Simulation summary

With r²SCANh, we obtain for trigonal CaTa2O6 in P-31m an electronic permittivity of 3.80, a lowest optical vibration at Γ of -27 cm⁻¹ and a highest vibration at Γ, with the longitudinal shift of 774 cm⁻¹.
With HSE06 hybrid DFT, we obtain for hexagonal Na2BaNb4O8 in P6_3/mmc a computed least direct gap of 1.94 eV and a computed band gap with spin-orbit coupling of 1.59 eV.
Calculations on orthorhombic Rb4NaLu3Ta2O12 in P2_12_12 with HSE06, on the structure from r²SCANh, of the electrons alone, at long wavelengths yield a refractive index in HSE06 of 1.763 and a birefringence in HSE06 of 0.146.
Calculations on tetragonal Sc2Ni2SnTe in P-4m2 with r²SCAN+rVV10 yield a density of 6.74 g/cm³, an energy above competing phases of 11 meV/atom and a cohesive energy of 4.92 eV/atom.
Calculations on monoclinic Ba3Nb5O14N in Pc with r²SCANh yield a computed band gap of 3.3 eV.
With vdW-DF3-opt2, we obtain for hexagonal Ta3S4 in P6_3/m a density of 8.41 g/cm³, an energy above competing phases of 24 meV/atom and a states at Fermi level of 0.47 per eV per atom.
With rev-vdW-DF2, we obtain for NdClF2 in R-3m a density of 5.04 g/cm³ and an energy above competing phases of 9 meV/atom.
With Boltzmann equation in r²SCAN, we obtain for tetragonal Cu2CdSiTe4 in I-4 (temperature: 300) a mean lattice thermal conductivity at 300 K by the Boltzmann equation in r2SCAN of 3.49 W/(m K), a lattice thermal conductivity in its worst direction at 300 K by the Boltzmann equation in r2SCAN of 3.25 W/(m K), a ratio of the best direction's lattice thermal conductivity to the worst's at 300 K by the Boltzmann equation in r2SCAN of 1.11, a mean width of the phonons, as a share of their frequency, at 300 K by the Boltzmann equation in r2SCAN of 1.63 % and a share of the lattice thermal conductivity that is tunnelling between modes at 300 K by the Boltzmann equation in r2SCAN of 2.33 %.
With G0W0@r²SCAN (with r²SCAN's spin-orbit coupling added), we obtain for In3AsS3 in Cm a computed least direct gap by G0W0 with spin-orbit coupling of 1.57 eV and a computed excess of the least direct gap over the band gap by G0W0 with spin-orbit coupling of 0.06 eV.
Calculations on monoclinic Ag2NiV2O7 in C2/c with r²SCAN+U (remark: the magnetic order is undecided) yield a largest atomic moment of 1.70 μB, a magnetisation of 0.00 T and a lead of parallel spins over the best other order of 0.0 meV per magnetic atom.
Calculations on neodymium aluminum garnet (Nd3Al5O12) with HSE06 hybrid DFT (remark: 4f levels left out) yield a computed band gap of 5.5 eV.
With r²SCAN+U, we obtain for orthorhombic Cr5O12 in Pbcn a largest atomic moment of 2.33 μB, a magnetisation of 0.00 T and a lead of parallel spins over the best other order of -12 meV per magnetic atom.
With r2SCAN meta-GGA, we obtain for a (1 0 1) slab of monoclinic LaSiAs2P in P2_1 a surface energy of 0.6 J/m².
With HSE06 hybrid DFT, we obtain for cubic K2NbSbO6 in Fm-3m (carriers: electrons) an electron mass in HSE06, in the lightest direction of 0.35 mₑ, an electron mass in HSE06, in the heaviest direction of 0.35 mₑ, an assured density-of-states mass of the electrons in HSE06 of 0.71 mₑ, a complexity factor of the electrons in HSE06 of 2.9, an assured complexity factor of the electrons in HSE06 of 2.9 and a least vertical distance from the electrons' band to the next, near its edge, in HSE06 of 0.66 eV.
With r2SCAN meta-GGA, we obtain for a (0001) slab of rhombohedral TlLaSe2 in R-3m a surface energy of 0.2 J/m².
Calculations on zinc-blende BeTe with phonons at Γ and the response to a field (r²SCAN) yield a static permittivity, as AMSET was given it of 8.2 and a polar phonon's effective energy of 62 meV.
With r2SCAN meta-GGA, we obtain for Ti6MnFe14Si7 in R3 an energy of formation of -0.4 eV per atom.
Calculations on the (101) surface of Ga2Al2Sb3As in C2 with r2SCAN meta-GGA yield a surface energy of 0.6 J/m².
Calculations on tetragonal Cd2SiTe4 in I-4 with r²SCAN+rVV10 yield a bulk modulus of 33 GPa.
With a learned potential, quasi-harmonic to first order, on a structure that the potential relaxed and DFT didn't, we obtain for phenakite-type Be2GeO4 a mean linear thermal expansion at 300 K by a learned potential of 2.7 10⁻⁶/K, a mean linear thermal expansion from 300 to 1000 K by a learned potential of 5.2 10⁻⁶/K, a mean Grüneisen parameter at 300 K by a learned potential of 0.55, a thermal pressure coefficient at 300 K by a learned potential of 1.42 MPa/K, a thermal expansion along a at 300 K by a learned potential of 2.5 10⁻⁶/K and a thermal expansion along b at 300 K by a learned potential of 2.5 10⁻⁶/K.
Calculations on CrB4O6N in F-43m with r²SCANh yield a net moment of 0.0 μB per atom.
Calculations on Re3Ni in P63/mmc with r2SCAN meta-GGA yield a bulk modulus of 357 GPa.
With HSE06 hybrid DFT, we obtain for rhombohedral Sc2(CN2)3 in R-3c a computed band gap of 4.7 eV.
Calculations on cubic La4GeSe3 in Pm-3m with r²SCAN+rVV10 yield a ratio of the second-greatest to the greatest of the three principal plasma energies of 1, a share of sunlight that a flat surface absorbs of 60 %, a transmittance of daylight through a film 10 nm thick of 56 %, a plasmonic quality −ε1/ε2 at 633 nm of 0.00, a reflectance at 633 nm of 27 % and a contrast of the reflectance between polarisations at 633 nm of 0 points.
With r2SCAN meta-GGA, we obtain for orthorhombic Ba3Sc2IrO9 in Immm a largest atomic moment of 1.10 μB, a magnetisation of 0.00 T and a lead of parallel spins over the best other order of -38 meV per magnetic atom.
Calculations on CuNOF4 in P21/m with r²SCAN+rVV10 yield a volume of 12 Å³ per atom.
Calculations on hexagonal WRuB4 in P-6m2 with r2SCAN meta-GGA yield a shear modulus of 223 GPa and a Young's modulus of 541 GPa.
With phonons at Γ and the response to a field (r²SCAN), we obtain for Ag2ZnGeTe4 in I-4 (temperature: 900, bands: hse06, carriers: holes, doping: 19) a static permittivity, as AMSET was given it of 13.9 and a polar phonon's effective energy of 19 meV.
When Bi2O3 (P-421c) is measured, the volume is 16.91 Å³/atom (diffraction). Calculations on cubic Bi2O3 in Fd-3m with r²SCAN+rVV10 yield a volume of 17 Å³ per atom.
Calculations on the (01-12) surface of TlCu3In6GeSe13 in R3 with r²SCAN+rVV10 (remark: may be polar) yield a surface energy of 0.5 J/m².
Calculations on BaCrP2O7 in P-1 with r²SCAN+U yield an energy of formation of -2.7 eV per atom.
With HSE06 hybrid DFT, we obtain for Ba2Gd2O5 in P4mm a computed band gap of 3.9 eV.